Calculated properties

At the DFT (PBEsol) level, cesium metaniobate (CsNbO3) [#160] shows a calculated band gap of 2.96 eV. At the DFT-LDA level, ordered Hg0.2Zn0.8Te [#119] (P = 4 GPa) shows a calculated band gap of 0.71 eV. According to DFT (r2SCAN), RhYH6 [#166] has a calculated band gap of 1.46 eV. At the DFT (r2SCAN) level, LuNaTe2 [#166] (same cell size and shape as NaLaTe2) shows a calculated band gap of 1.91 eV. According to hybrid DFT (HSE06), SnCu3 [#194] (biaxially strained by +3% in the (11-20) plane, cell otherwise fixed) has a calculated band gap of 0.00 eV. In experiments on unstrained SnCu3 (phase not stated), the band gap is 0 eV (a metal, no gap). According to DD-PBE0, zinc aluminate spinel [#227] (biaxial ε∥ = -1%, (001) plane) has a calculated band gap of 7.22 eV. At the DFT (r2SCAN) level, Cd6S3SeTe2 [#156] shows a calculated band gap of 0.33 eV. At the r2SCAN+rVV10 level, cadmium carbodiimide (CdCN2) [#12] shows a calculated band gap of 2.75 eV. According to DFT (r2SCAN), Ag2HSeI [P21/m] (on the lattice of K2HSeI) (remark: doubtful: a control may not isolate what it is meant to, or may not be quite as described) has a calculated band gap of 1.75 eV. According to HISS, Li3PTe4 [#121] has a calculated band gap of 1.99 eV. According to vdW-DF3-opt2, Pd2LaBaSb2 [#164] has a calculated band gap of 0.00 eV. At the vdW-DF-cx level, BaCa4O5 [C2/m] shows a calculated band gap of 3.03 eV. At the DFT (PBEsol) level, Zn6AgPt [#187] shows a calculated band gap of 0.00 eV. According to DFT (PBEsol), VWCr2 [Fm-3m] has a calculated band gap of 0.00 eV. According to HSE06+D3, hafnium trisulphide (HfS3) [#11] has a calculated band gap of 1.93 eV. Experiment gives it an optical gap of 2.8 eV (ZrSe3 type, optical absorption). At the DD-r2SCANH level, Sn7GeAs8Se8 [P2] (at 3 GPa) shows a calculated band gap of 1.57 eV. According to DFT-LDA, LiO [P42/mnm] has a calculated band gap of 3.17 eV. Measurements on LiO (P63/mmc) find an optical gap of 3.0 eV (powder, 295 K, UV/Vis diffuse reflectance). At the DFT (r2SCAN) level, MgSiO3 post-perovskite [Cmcm] (-2% uniaxial strain along [010]) shows a calculated band gap of 6.16 eV. In experiments on unstrained MgSiO3 (enstatite, Pbca), the band gap is 8.8 eV (300 K, normal-incidence specular reflectance). At the r2SCAN+rVV10 level, ZnCd5SSe5 [#146] (biaxial ε∥ = -1%, (0001) plane) shows a calculated band gap of 1.25 eV. At the hybrid DFT (HSE06) level, YRbTe2 [#194] shows a calculated band gap of 2.10 eV. At the r2SCANh level, ordered Ge0.125Si0.875 [#156] (biaxial ε∥ = -0.5%, (10-10) plane) shows a calculated band gap of 0.95 eV. According to HISS+SOC, Mg5CdTe6 [P31m] has a calculated band gap of 3.02 eV. According to vdW-DF, Ag2CO3 [P21/m] (+1.5% shear strain between [001] and [010]) has a calculated band gap of 0.59 eV. In experiments on unstrained Ag2CO3 (monoclinic, P21/m), the band gap is 2.5 eV. According to sX-LDA, CaNaBN2 [#119] has a calculated band gap of 2.31 eV. At the hybrid DFT (HSE06) level, K2YBiS4 [P2/m] (+2.25% uniaxial strain along [100], other dimensions held) shows a calculated band gap of 2.84 eV. According to CAM-B3LYP+SOC, Cu2ThK2S4 [#12] has a calculated band gap of 4.81 eV. Measurements on it find a band gap of 2.17 eV (optical measurement). According to hybrid DFT (HSE06), GaInCdSe2Te2 [#5] has a calculated band gap of 1.77 eV. According to HSEsol, ordered In0.2Al0.8Sb [#82] has a calculated band gap of 1.68 eV. At the hybrid DFT (HSE06) level, In3AlCuAg [#24] shows a calculated band gap of 0.00 eV. At the WC level, ScIn2N3 [P3m1] shows a calculated band gap of 0.63 eV. According to hybrid DFT (HSE06), BaSi6N8O [#44] (biaxial ε∥ = -2.4%, (001) plane) has a calculated band gap of 5.63 eV. According to DFT (PBEsol), ScSO [#64] has a calculated band gap of 0.57 eV.